Simulation summary

compound  symmetry  system  method  remark  result  measured
triclinic cobalt palladium selenide Co<sub>2</sub>PdSe<sub>4</sub>  P1, triclinic  ordered Cm structure  DFT-PBEsol  -  electronic density of states near the Fermi level (within about 0.4 eV) 0.744 states/eV per atom; relative energy vs. C2/m ordering 35.80 meV per atom  -
FeSi  Pm-3m  +1.5% biaxial strain in the (111) plane  vdW-DF3-opt2  -  volume 10 Å³ per atom  -
triclinic C<sub>2</sub>F<sub>6</sub>Hg<sub>2</sub>O<sub>6</sub>S<sub>2</sub>  P-1, triclinic  pressurized to 1.5 GPa  optB88-vdW  -  volume 13 Å³ per atom  C2F6Hg2O6S2 (P-1) at ambient pressure: volume = 15.53 Å³/atom (diffraction)
tetragonal Sr-Cu-Sn compound SrCu<sub>4</sub>Sn<sub>2</sub>  I4/mcm, tetragonal  -  DFT (r2SCAN)  -  theoretical bandgap 0.0 eV  -
Fe3Cu2  P-3m1  -  DFT (LDA)  -  net spin moment 1.6 μB per atom  -
trigonal hafnium titanium telluride HfTi<sub>2</sub>Te<sub>6</sub>  P-31m, trigonal  ordered, space group P-31m, 67% unlike pairs  DFT (LDA)  -  electronic density of states near the Fermi level (within about 0.4 eV) 0.513 states/eV per atom  -
Pd3Cu7  C2/m  -  DFT (r2SCAN)  -  electronic density of states near the Fermi level (within about 0.2 eV) 0.299 states/eV per atom  -
MgZrPd  P-62m  -  SevenNet-l3i5 (machine-learned potential)  -  bulk modulus K 103 GPa  -
orthorhombic ordered Hf<sub>1.5</sub>Ti<sub>0.5</sub>Pt<sub>3</sub>  Amm2, orthorhombic  -  DFT-PBEsol  -  volume 17 Å³ per atom  -
monoclinic C<sub>6</sub>H<sub>5</sub>NO<sub>3</sub>  P2<sub>1</sub>/m, monoclinic  -  rev-vdW-DF2  doubtful  electron effective mass 2.70 mₑ  -
rhombohedral RbBrF<sub>2</sub>  R-3m, rhombohedral  using the CsBrF<sub>2</sub> cell parameters  DFT-PBEsol  -  theoretical lowest direct band-gap energy E<sub>dir</sub> 3.024 eV  -
cubic Mn-Pt compound Mn<sub>3</sub>Pt  Pm-3m, cubic  -  rMS-RPBEl  not the ground state; doubtful  volume 12 Å³ per atom  -